First-principles data

RPBE run on MgPbO2, two-dimensional structure, +3% biaxial strain in its plane finished: electron affinity χ = 2.1 eV
vdW-DF-cx run on BaCdAsF [P4/nmm] finished: computed E_g^dir = 1.025 eV
PBEsol run on Bi2Se [No. 141], +1.5% uniaxial strain along [001] finished: cell volume per atom = 31 Å³ per atom
PET-MAD-S 1.6 (machine-learned potential) run on CaWO4 [No. 141] finished: cell volume per atom = 15 Å³ per atom; vs experiment: CaWO4 (I41/a): volume = 13.02 Å³/atom (298 K, diffraction)
PBE run on BeCd3Se2Te2 [P3m1] finished: formation energy = -0.4 eV/atom
PBEsol run on Ba2AlVO6 [No. 25] finished: mass density = 6.180 g cm⁻³, average nearest-neighbor distance ⟨d_NN⟩ = 2.013 Å, length of lattice vector a = 3.838 Å, cell length b = 7.804 Å, c lattice constant = 4.024 Å, ⟨d⟩ from the Al site to its 6 NNs = 2.002 Å
PBEsol run on GeSn3O8 [No. 65] finished: formation energy = -1.8 eV/atom
GFN1-xTB (tight binding) run on HfTi3O8 [P2/c], P2/c order with 50% unlike pairs finished: cell volume per atom = 11 Å³ per atom
PBE run on TaW2Mo3N6 [P3m1], -0.75% biaxial strain in the (11-20) plane finished: mean density of states in a window of roughly ±0.4 eV centred on E_F = 0.700 states/eV per atom, E_strained − E_unstrained = 1.641 meV/atom, direction-averaged in-plane stress σ_ip (positive for tension) = -2.872 GPa
GW (G₀W₀@PBE) run on MgCdSSe [P3m1], -1.6% biaxial strain in the (10-10) plane finished: computed E_g = 2.3 eV
LDA run on SrNi5 [No. 191] finished: mean density of states in a window of roughly ±0.2 eV centred on E_F = 1.420 states/eV per atom, maximum site-projected spin moment = 0.000 μ_B
PBE+U run on LiVAs2O7 [No. 4] finished: cell volume per atom = 14 Å³ per atom